DFT results

SrB2SiS6 (space group P1); DFT (PBEsol); elastic Debye temperature 393.0 K
orthorhombic TaNbC (space group Fmmm); hybrid DFT (HSE06); elastic Debye temperature 478.9 K
hexagonal WP (space group P-6m2); DFT (r2SCAN); elastic Debye temperature 481.3 K; vs measured: WP (Pnma): Debye temperature 472 K (single crystal, calorimetric, low-temperature specific heat)
monoclinic ZnSnSSe (space group Cm); DFT (r2SCAN); elastic Debye temperature 137.7 K